Computed values

apatite Ca5(PO4)3F was studied in PBE0, where its C33 equals 182 GPa, its C44 equals 34.6 GPa and its C66 equals 49.5 GPa. In experiments on it, the C33 is 185 GPa (fluorapatite, single crystal, 298 K, natural Durango crystal, adiabatic, ultrasonic pulse superposition), the C44 is 42.75 GPa (ultrasonic) and the C66 is 49.5 GPa (fluorapatite, sonic velocity).
WOF4 (P-1) was studied in r²SCAN0, where its ΔEf equals -2.76 eV/atom. Experimentally, WOF4 (C2/m) has a formation enthalpy of -1407 kJ/mol, or -2.43 eV/atom (298 K).
dhcp La (P63/mmc) was studied in PBE, where its a-axis lattice constant equals 3.767 Å and its lattice parameter c equals 12.079 Å. In the lab, La (P63/mmc) shows a = 3.762 Å (α, close-packed hexagonal, 298 K).
vysotskite (PdS) (P42/m) was studied in revPBE+D3, where its ΔEf equals -0.40 eV/atom. In the lab, PdS (P42/m) shows a formation enthalpy of -75 kJ/mol.